Calculated properties

Formula	Symmetry	Theory	Cell volume per atom [A^3/atom]	experiment
B6Cd4Hf4In	P3m1, No. 156	DFT-r2SCAN	14.6	-
Ca2GaO6Sb	P2_1/c, No. 14	r2SCAN+rVV10	11.3	-
C2HfN4	Pbcn, No. 60	r2SCAN+rVV10	15.0	-
RbTaTeO6	P2/c	DFT-HSE06	15.1	-
AuCa2N	R-3m, No. 166	DFT-r2SCAN	20.1	AuCa2N (Cmcm): volume = 19.89 Å³/atom (diffraction)
BaCuF3SSr	P4/nmm, No. 129	DFT-r2SCAN	17.8	-
Ac3GeSe2	Immm, No. 71	DFT-r2SCAN	33.0	-
Al4Ga4GeSb4SiTe2	P222, No. 16	r2SCAN+rVV10	27.5	-
AsBiO4	P2_1/m, No. 11	r2SCAN+rVV10	14.4	AsBiO4 (P21/c): volume = 13.35 Å³/atom (diffraction)
Cu5N18Zr12	P-62m, No. 189	DFT-r2SCAN	13.6	-
NaSiSrTe	P-4, No. 81	r2SCAN+rVV10	32.1	-
AlCLi	Pnma, No. 62	DFT-r2SCAN	10.0	-
In3IrNi	P2_1/m, No. 11	DFT-PBEsol	18.3	-
CoFeSn4	I422, No. 97	DFT-r2SCAN	19.0	-
Ba2MgO3	Immm, No. 71	DFT-r2SCAN	17.6	-
MnO8P2Sr	C2/m, No. 12	r2SCAN+U	12.2	-